Computed values

* orthorhombic ZrSiC2 in Pmm2, No. 25: LDA calculated energy gap 0.00 eV
* LuNbSe4 in C2/c, +0.5% biaxial strain in the (001) plane: HSE06 calculated energy gap 0.34 eV
* bismuthinite (Bi2S3), -1.5% biaxial strain in the (100) plane: CAM-B3LYP calculated energy gap 4.51 eV [lab value: unstrained Bi2S3 (orthorhombic, Pnma): band gap = 1.3 eV]
* Y6NbO12 in R-3: r2SCAN calculated energy gap 0.00 eV
* tetragonal Ti4Mn3Rh in P4/mmm, No. 123, -4.5% uniaxial strain along [110], other dimensions held: PBEsol calculated energy gap 0.00 eV
* rhombohedral N in R-3c, No. 167: evGW0@r2SCAN (remark: doubtful: the pseudopotential, basis or grid may have caused an error) calculated energy gap 14.49 eV [lab value: N2 (Pa-3): optical gap = 8.5 eV (film, 6 K, VUV absorption)]
* BaTiRuO6 in P-31m, at 1.5 GPa: PBEsol+DMFT calculated energy gap 0.00 eV
* hexagonal CaRh3Ge2 in P6/mmm, No. 191: rSCAN calculated energy gap 0.00 eV
* monoclinic HfZrS2Se2 in Pm, No. 6: r2SCAN+rVV10 calculated energy gap 0.92 eV
* tetragonal ordered Au3In0.5Al0.5 in P4/mmm, No. 123, on the lattice of Pt6InAl: HSE12s calculated energy gap 0.00 eV
* Ga4GeSb2Se in I-42m: PBE0 calculated energy gap 1.20 eV
* tetragonal CaTiO3 perovskite, -1.5% uniaxial strain along [110]: evGW0@r2SCAN calculated energy gap 4.45 eV [lab value: unstrained CaTiO3 (perovskite): band gap = 3.5 eV (approximate value)]
* Sc4Ag4Te7Se in R3m: HSE06 calculated energy gap 1.12 eV
* B-Ta2O5: HSE06 calculated energy gap 4.64 eV [lab value: Ta2O5 (phase not stated): band gap = 4.2 eV (300 K)]
* tetragonal RbCl2 in I4/mmm, No. 139: HSE06 calculated energy gap 4.24 eV
* hexagonal Y3CoInS7 in P63, No. 173: HLE16 calculated energy gap 0.00 eV
* tetragonal Fe3CoMnNi in P4mm, No. 99, -0.8% biaxial strain in the (001) plane: rMS-RPBEl calculated energy gap 0.00 eV
* monoclinic ScSbSe3 in P21/m, No. 11, +1.6% biaxial strain in the (001) plane: LAK calculated energy gap 0.95 eV
* rhombohedral ordered Hg0.4Zn0.6S in R3m, No. 160: mBEEF calculated energy gap 1.14 eV
* hexagonal Nb4PbGaC2 in P-6m2, No. 187: PBEsol calculated energy gap 0.00 eV
* monoclinic Sr3Ga2As4 in C2/m, No. 12: BEEF-vdW calculated energy gap 0.00 eV
* trigonal Hf2NiCu3AlGa in P3m1, No. 156, +1.5% biaxial strain in the (0001) plane: vdW-DF-C09 calculated energy gap 0.00 eV
* TiSSe, 2D sheet, +4% uniaxial strain in its plane, at right angles to a shortest lattice vector, other dimensions held: HSE06 calculated energy gap 0.15 eV
* SnSi7C2Ge6 in R3m, +1.6% biaxial strain in the (0001) plane: HSE06 calculated energy gap 0.00 eV